Calculated properties

[HSE06] ordered Li0.5Na0.5BiTi2O6 (Amm2): calculated direct gap Eg,dir = 4.035 eV
[TPSS] CsAgO2 (Cmcm): calculated direct gap Eg,dir = 1.573 eV
[GW (G0W0 from PBE)] AgCuSc2O4 (P-6m2): calculated direct gap Eg,dir = 3.250 eV
[DD-RSH-CAM] BiSc2SbS6 (Cm), in the unit cell of Sc2BiSbSe6: calculated direct gap Eg,dir = 2.270 eV
[GW (G0W0 from PBE)] HfTiO4 (Pm): calculated direct gap Eg,dir = 4.057 eV
[r²SCAN] Hg3STe2 (P1): calculated direct gap Eg,dir = 1.219 eV
[GW (G0W0 from r2SCAN)] ordered Cd0.125Hg0.375Mg0.5S0.25Se0.75 (Cm), [010] axis strained by +2%, remaining dimensions unchanged: calculated direct gap Eg,dir = 1.023 eV
[HSE06+D3] SnF4 (I-43m) (remark: doubtful: two programs disagree under rev-vdW-DF2): calculated direct gap Eg,dir = 5.138 eV
[QSGW] Zn2Sb2O7 (C2/m), uniaxial [001] strain of +2.4%: calculated direct gap Eg,dir = 5.251 eV
[GLLB-SC] Cu2Ga4S6IBr (P1), at 3 GPa: calculated direct gap Eg,dir = 2.455 eV
[RS-DDH] AuLiRb2H6 (I4/mmm), [100] axis strained by +1%, remaining dimensions unchanged: calculated direct gap Eg,dir = 4.725 eV
[PBEsol] Na2YSbO4 (P2/m): calculated direct gap Eg,dir = 1.739 eV
[LDA] Lu2O3 (Cmcm), (010) plane strained biaxially by -3%, remaining dimensions unchanged: calculated direct gap Eg,dir = 2.197 eV [experiment: unstrained Lu2O3 (Ia-3): band gap = 5.5 eV]
[GW (G0W0 from r2SCAN)] TaY3O7 (Cmcm): calculated direct gap Eg,dir = 5.622 eV
[HSE06+D3(BJ)] Sc2OIBr (C2/m), on the lattice of Y2OIBr: calculated direct gap Eg,dir = 0.483 eV
[HSE03] SnK2I6 (P4/mnc): calculated direct gap Eg,dir = 1.244 eV
[DD-r2SCANH] BaP2O4H4 (Ccce), uniaxial [001] strain of +0.5%: calculated direct gap Eg,dir = 8.533 eV
[LDA] Zr4Te3SeH4I4 (R3m): calculated direct gap Eg,dir = 1.646 eV
[HSE06] ordered In0.8Ga0.2P0.8As0.2 (R3m): calculated direct gap Eg,dir = 0.904 eV
[GW (G0W0 from r2SCAN)] AlPS2Se2 (P1): calculated direct gap Eg,dir = 3.449 eV
[r2SCAN0] corundum-type In2O3 (R-3c), +0.75% [0001]/[1-100] shear strain: calculated direct gap Eg,dir = 3.878 eV [experiment: unstrained In2O3 (cubic bixbyite, Ia-3): band gap = 2.9 eV]
[TPSSh] ZrSn2Ge3Se12 (P1): calculated direct gap Eg,dir = 1.951 eV
[MS-PBEl] ordered Ba0.25Ca0.75O (Cmmm): calculated direct gap Eg,dir = 3.334 eV
[r2SCANh] CdSnSeTe (P63mc): calculated direct gap Eg,dir = 0.971 eV
[r2SCAN-L] KRb2As (P63/mmc), (0001) plane strained biaxially by +1%, remaining dimensions unchanged (remark: doubtful: the gap is so narrow that the bands may be crossed or inverted): calculated direct gap Eg,dir = 0.209 eV
[HSE06] Sr4MgZnSb4 (Cm), -0.75% biaxial strain in the (001) plane: calculated direct gap Eg,dir = 1.340 eV
[GW (G0W0 from r2SCAN)] ZnBa3P2O (P4/mmm), 1.5 GPa: calculated direct gap Eg,dir = 1.330 eV
[HSE06+D3(BJ)] C2H14F4O5SZr (P-1): calculated direct gap Eg,dir = 6.260 eV
[evGW0@r2SCAN] SiC (P3m1), (11-20) plane strained biaxially by +2%, remaining dimensions unchanged: calculated direct gap Eg,dir = 3.937 eV [experiment: unstrained SiC (3C, F-43m): smallest direct gap = 5.8 eV (X5v-X1c critical point transition, assigned with band calculation, reflectivity)]
[LAK] TiO2 (P63/mmc): calculated direct gap Eg,dir = 3.872 eV [experiment: TiO2 (anatase, I41/amd): smallest direct gap = 3.5 eV]
[r2SCAN0] stannite-type SnZnAg2S4: calculated direct gap Eg,dir = 2.313 eV
[DD-RSH-CAM] Mg2TaN3 (C2/c), -1.5% uniaxial strain along [010]: calculated direct gap Eg,dir = 3.886 eV